monoclinic Ta4BS5 (C2/m, monoclinic) was studied in r2SCAN+rVV10, where its density equals 8.59 g cm⁻³, its decomposition energy (negative if stable) equals 27 meV atom⁻¹, its cohesion energy equals 6.67 eV/atom and its DOS at the Fermi level equals 0.20 per eV per atom.
AgMnBr4 (P21/c) was studied in r2SCAN+rVV10, where its net spin moment equals 0.00 μB per atom.
AlTaO4 (Pbcn) was studied in derived from HSE06, and from the study of self-trapping (r2SCAN, with the carrier's self-interaction removed), with any spin-orbit correction, where its calculated energy gap, corrected for any spin-orbit coupling, minus the depth of the self-trapped electron state below the CBM equals 4.06 eV.
TiGeO4 (Cmmm) was studied in G0W0 with the Bethe-Salpeter equation (from r2SCAN), where its calculated E_g^opt (G0W0+BSE) equals 2.94 eV, its energy of the lowest-lying direct excitonic state at the G₀W₀+BSE level equals 2.94 eV and its calculated E_b of the optical-gap exciton equals 0.26 eV.
Within DFT-r2SCAN, Sn3O4 (P21/c) is found to have a formation energy per atom of -1.59 eV/atom.
orthorhombic K2CuSb (potassium copper antimonide) (Cmcm, orthorhombic) was studied in r2SCANh, where its net spin moment equals 0.00 μB per atom.
The (11-24) facet of hexagonal SrHgGe (strontium mercury germanide) (P63mc, hexagonal) was studied in DFT-r2SCAN, where its surface energy per unit area equals 0.74 J m⁻².
hexagonal SrSnO3 (strontium tin oxide) (P63/mmc, hexagonal) was studied in r2SCAN, of the electrons alone, at long wavelengths, where its birefringence equals 0.051 and its refraction index equals 1.939.
triclinic CaCO3 (P-1, triclinic) was studied in DFT-HSE06, where its V/N equals 12.3 Å³/atom. When CaCO3 (P-1) is measured, the volume is 12.03 Å³/atom (295 K, diffraction).
the hexagonal Th-Ir-Ga compound ThIrGa(11-20) surface (P-62m, hexagonal) was studied in DFT-r2SCAN, where its surface energy per unit area equals 1.43 J m⁻².
tetragonal Ca-Cu-Al compound CaCu4Al2 (I4/mmm, tetragonal) was studied in DFT-r2SCAN, where its formation energy per atom equals -0.25 eV/atom.
rhombohedral Gd3YO6 (gadolinium yttrium oxide) (R-3, rhombohedral) was studied in an estimate of Ce³⁺'s light (PBEsol ΔSCF and a learned potential's force constants, scaled to measurement), where its estimated Ce³⁺ 5d–4f photoluminescence (PL) energy equals 3.07 eV.
Within DFT-r2SCAN, Ho2CoC (Immm) (remark: 4f moments left out) is found to have a net spin moment of 0.00 μB per atom.
rhombohedral Hf2Ta2C3 (hafnium tantalum carbide) (R-3m, rhombohedral) (compare: mixture) was studied in BEEF-vdW, where its DFT formation energy E_form (BEEF-vdW) equals -0.775 eV/atom, its BEEF-vdW ensemble standard deviation of the formation energy equals 0.167 eV/atom, its uncertainty in the energy above the competing-phase mixture equals 9 meV atom⁻¹ and its share of ensemble functionals that energetically favor it over the mixture of competing phases equals 34 %.
orthorhombic Zr3InN (zirconium indium nitride) (Cmcm, orthorhombic) was studied in r2SCAN+rVV10, where its bulk modulus B_0 equals 139 GPa.
A neutral O vacancy in Li2ZnW2O8 (P-1) was studied in r2SCAN+U, where its change in net spin moment caused by a single vacancy equals 0.00 Bohr magnetons.
Within DFT-HSE06, stillwellite-type LaGeBO5 (P31, trigonal) is found to have a net spin moment of 0.00 μB per atom.
A neutral vacancy on the C sublattice (V_C) in rhombohedral TiNb2C2 (titanium niobium carbide) (R-3m, rhombohedral) (C-rich regime) was studied in DFT-r2SCAN, where its defect formation energy equals 2.49 eV.
Within DFT-r2SCAN, cubic In3CrO6 (indium chromium oxide) (Ia-3, cubic) is found to have a largest atomic magnetic moment of 2.49 Bohr magnetons, a net magnetization of 0.00 T and an energy of the lowest non-ferromagnetic order relative to the ferromagnetic state of -3 meV per magnetic atom.
triclinic Ca7GaMo8O32 (calcium gallium molybdenum oxide) (P1, triclinic) was studied in r2SCANh (remark: the magnetic order is undecided), where its net spin moment equals 0.02 μB per atom.
GeSiO4 (Cmmm) was studied in derived from HSE06, and from the study of self-trapping (r2SCAN, with the carrier's self-interaction removed), with any spin-orbit correction, where its calculated band gap (including any spin-orbit correction) minus the self-trapped hole level depth equals 4.31 eV.
orthorhombic CdTiO3 (cadmium titanium oxide) (Pna21, orthorhombic) was studied in r2SCAN+rVV10, where its formation energy per atom equals -2.59 eV/atom. When CdTiO3 (phase not stated) is measured, the formation enthalpy is -1231.8 kJ/mol, or -2.5535 eV/atom (298 K).
tetragonal ordered MgSe0.5S0.5 (P-4m2, tetragonal) was studied in DD-r2SCANH with spin-orbit coupling, where its calculated band gap equals 4.76 eV.
orthorhombic HfRuGe2 (hafnium ruthenium germanide) (Pbam, orthorhombic) was studied in DFT-PBEsol, where its formation energy per atom equals -0.62 eV/atom.